DFT results

CdHg₂Te₃ (#156) by Stillinger-Weber (force field) -> elastic tensor component C44 14.53 GPa, isotropic Poisson ratio (VRH) 0.331, polycrystalline longitudinal elastic wave velocity vl 2.951 km/s, vt (polycrystal) 1.483 km/s, ΘD (elastic) 153.2 K
CSi₂ (#119) by GFN1-xTB (tight binding) -> elastic tensor component C44 111.0 GPa, isotropic Poisson ratio (VRH) 0.256, empirically estimated Vickers hardness 13.36 GPa, polycrystalline longitudinal elastic wave velocity vl 10.11 km/s, vt (polycrystal) 5.787 km/s, ΘD (elastic) 788.8 K
Fe₃Mn (#166) by PET-OMat-S (machine-learned potential) -> elastic tensor component C44 73.10 GPa, isotropic Poisson ratio (VRH) 0.293, polycrystalline longitudinal elastic wave velocity vl 5.815 km/s, vt (polycrystal) 3.147 km/s, ΘD (elastic) 467.4 K
Ga5AlAs5P (P3m1) by MACE-MPA-0 (machine-learned potential) -> elastic tensor component C44 28.64 GPa, isotropic Poisson ratio (VRH) 0.295, empirically estimated Vickers hardness 5.235 GPa, polycrystalline longitudinal elastic wave velocity vl 5.059 km/s, vt (polycrystal) 2.728 km/s, ΘD (elastic) 317.9 K
B1 niobium carbide by DFT (LDA) -> elastic tensor component C44 185.8 GPa, vt (polycrystal) 5.346 km/s, ΘD (elastic) 795.1 K; vs experiment: C44 150 GPa (rock salt, single crystal), Debye temperature 790 K (calorimetric, T³ term of the low-temperature heat capacity)
Cd₄Mg₂Se₃Te₃ (#156) by PET-OMAD-S (machine-learned potential) -> elastic tensor component C44 11.35 GPa, isotropic Poisson ratio (VRH) 0.362, polycrystalline longitudinal elastic wave velocity vl 3.439 km/s, vt (polycrystal) 1.601 km/s, ΘD (elastic) 171.6 K
iron (#225) by DFT (LDA) (remark: doubtful) -> elastic tensor component C44 290.9 GPa, isotropic Poisson ratio (VRH) 0.253, polycrystalline longitudinal elastic wave velocity vl 8.077 km/s, vt (polycrystal) 4.643 km/s, ΘD (elastic) 721.1 K; vs experiment: Fe (Im-3m): longitudinal speed of sound 5.84 km/s, transverse speed of sound 3224 m/s, or 3.224 km/s (293 K), Debye temperature 453 K (calorimetric, fitted to heat capacity curve); Fe (cubic): Poisson's ratio 0.2945 (298 K)
AlN₅Sc₂Y₂ (#160) by MACE-MPA-0 (machine-learned potential) -> elastic tensor component C44 118.9 GPa
NaAgCl2 (P4/mmm) by PET-MAD-S 1.6 (machine-learned potential) -> elastic tensor component C44 9.84 GPa, isotropic Poisson ratio (VRH) 0.350, polycrystalline longitudinal elastic wave velocity vl 3.846 km/s, vt (polycrystal) 1.846 km/s, ΘD (elastic) 221.2 K
face-centered cubic ruthenium by DFT (PBE) -> elastic tensor component C44 248.4 GPa, isotropic Poisson ratio (VRH) 0.248, polycrystalline longitudinal elastic wave velocity vl 6.787 km/s, vt (polycrystal) 3.930 km/s, ΘD (elastic) 541.2 K; vs experiment: Ru (A3, P63/mmc): Debye temperature 580 K; Ru (P63/mmc): transverse speed of sound 3668 m/s (polycrystal, 293 K); Ru (hcp, P63/mmc): Poisson's ratio 0.25 (298 K, annealed), longitudinal speed of sound 6530 m/s (293 K)
indium monosulfide (#160) by SevenNet-0+D3(BJ) (machine-learned potential) -> elastic tensor component C44 8.70 GPa
CrCuFe₂Ti₄ (#160) by SevenNet-0 (machine-learned potential) -> elastic tensor component C44 35.49 GPa